DFT results

Task: estimate the DFT-HSE06 result for Li5PSe (P4/mmm, tetragonal) (remark: doubtful).
Answer: orientationally averaged effective hole mass (harmonic average) 0.443 m0

Q: What does WC give for the barium aluminum telluride BaAl2Te4 (Cccm, orthorhombic)?
A: The orientationally averaged effective hole mass (harmonic average) is 0.589 m0.

Task: estimate the DFT-PBEsol result for the magnesium cadmium mercury telluride Mg3CdHg2Te6 (C2/m, monoclinic).
Answer: orientationally averaged effective hole mass (harmonic average) 0.592 m0

Q: What does DFT-HSE06 give for Ca2LaNbO6 (I4/m) (remark: doubtful)?
A: The orientationally averaged effective hole mass (harmonic average) is 1.541 m0.

Task: estimate the r2SCAN+D3(BJ)-ATM result for Na2Be2AsP (Imma).
Answer: orientationally averaged effective hole mass (harmonic average) 0.348 m0, maximum zone-centre vibrational frequency of the computational cell 583.7 cm⁻¹ and E_mix (ref. NaBeP and NaBeAs, both P4/nmm) 1.106 meV per atom

Task: estimate the DFT-r2SCAN result for YSbO2F2 (P-4m2, tetragonal).
Answer: orientationally averaged effective hole mass (harmonic average) 1.154 m0 and 50th-percentile optical transition energy 6.949 eV

Task: estimate the DFT-PBEsol result for the yttrium bismuth oxide YBiO4 (P2/c, monoclinic).
Answer: orientationally averaged effective hole mass (harmonic average) 2.198 m0, Hill shear modulus 45.97 GPa, VRH Young's modulus 123.6 GPa, polycrystalline Poisson's ratio ν (Hill average) 0.344 and isotropic aggregate VP 5.013 km s⁻¹

Task: estimate the DFT (LDA) result for K4Na2AsSb (P-6m2).
Answer: orientationally averaged effective hole mass (harmonic average) 0.601 m0

Q: What does optB88-vdW give for the barium hafnium palladium oxide Ba2HfPdO6 (Fm-3m, cubic) (remark: doubtful)?
A: The orientationally averaged effective hole mass (harmonic average) is 2.701 m0.

Q: What does WC give for CdCu2SiS2TeSe (P1, triclinic) (remark: doubtful)?
A: The orientationally averaged effective hole mass (harmonic average) is 0.742 m0.

Task: estimate the DFT-HSE06 result for InAl3AsSb3 (Cm, monoclinic).
Answer: orientationally averaged effective hole mass (harmonic average) 0.186 m0 and E_mix (ref. In4AsSb3 and Al4AsSb3, both I-42m) 3.534 meV per atom

Q: What does vdW-DF-C09 give for the magnesium mercury zinc sulfide MgHg2Zn2S5 (I-4m2, tetragonal)?
A: The orientationally averaged effective hole mass (harmonic average) is 0.341 m0.

Task: estimate the DFT-r2SCAN result for KNbSe3 (R-3) (remark: doubtful).
Answer: orientationally averaged effective hole mass (harmonic average) 0.566 m0

Q: What does DFT (LDA) give for the magnesium mercury zinc selenide Mg2HgZn2Se5 (R3m, rhombohedral)?
A: The orientationally averaged effective hole mass (harmonic average) is 0.199 m0.

Task: estimate the DFT-PBEsol result for InLiSSe (I212121, orthorhombic).
Answer: orientationally averaged effective hole mass (harmonic average) 0.600 m0, Hill shear modulus 14.95 GPa, VRH Young's modulus 39.44 GPa, polycrystalline Poisson's ratio ν (Hill average) 0.319 and isotropic aggregate VP 3.739 km s⁻¹

Task: estimate the OFR2 result for the beryllium cadmium telluride Be3CdTe4 (Cm, monoclinic).
Answer: orientationally averaged effective hole mass (harmonic average) 0.390 m0

Task: estimate the DFT-HSE06 result for CrCa2SbO6 (C2/m, monoclinic).
Answer: orientationally averaged effective hole mass (harmonic average) 2.169 m0 and highest spin magnetic moment among all atomic sites 2.591 μ_B
As measured, CrCa2SbO6 (P21/c) has an ordered moment of 2.564 μB (for Cr, 2 K, neutron powder diffraction).

Task: estimate the DFT-PBEsol result for the yttrium indium gallium nitride YInGa2N4 (P3m1, trigonal).
Answer: orientationally averaged effective hole mass (harmonic average) 0.661 m0, Hill shear modulus 39.63 GPa, VRH Young's modulus 108.8 GPa, C11 224.1 GPa and C12 95.18 GPa

Task: estimate the HISS result for MoWO6 (P-1) (remark: doubtful).
Answer: orientationally averaged effective hole mass (harmonic average) 1.494 m0

Task: estimate the AM05+U result for Zn2Li2RbCsO4 (C222, orthorhombic) (remark: doubtful).
Answer: orientationally averaged effective hole mass (harmonic average) 4.135 m0

Q: What does DFT-r2SCAN give for the thallium cadmium zinc fluoride Tl2CdZnF6 (Fm-3m, cubic) (remark: doubtful)?
A: The orientationally averaged effective hole mass (harmonic average) is 1.983 m0.

Task: estimate the N12 result for InTl2H3F6 (C2/m, monoclinic).
Answer: orientationally averaged effective hole mass (harmonic average) 2.945 m0

Task: estimate the DFT-r2SCAN result for SnB2O3F2 (P31m, trigonal).
Answer: orientationally averaged effective hole mass (harmonic average) 1.540 m0

Q: What does SCAN give for the silver rhodium sulfide AgRhS2 (P3m1, trigonal)?
A: The orientationally averaged effective hole mass (harmonic average) is 1.157 m0 and the energy relative to the R-3m phase is 72.14 meV per atom.